Simulation summary

In experiments on LiZnN (F-43m), the volume is 9.67 Å³/atom (diffraction). When LiZnN (space group F-43m) is calculated with r2SCAN+D4, the atomic volume is 9 Å3/atom.

Measurements on NiCl2 (R-3m) find a formation enthalpy of -74.53 kcal/mol (292 K, solution calorimetry). When CdCl2-type NiCl2 (space group R-3m) is calculated with MACE-MPA-0 (a learned potential that was trained on PBE), at its own relaxed structure and not DFT's, the formation enthalpy is -0.6 eV/atom.

When BaV2O6·H2O (space group P2_12_12_1, no. 19) is calculated with vdW-DF3-opt2, the cell parameter a is 7.357 Å, the lattice parameter b is 8.981 Å and the length of lattice vector c is 9.744 Å.

Experimentally, YAsO4 (I41/amd) has a volume of 12.40 Å³/atom (diffraction). We ran optB86b-vdW on zircon-type YAsO4 (space group I41/amd) and found that its atomic volume is 13 Å3/atom.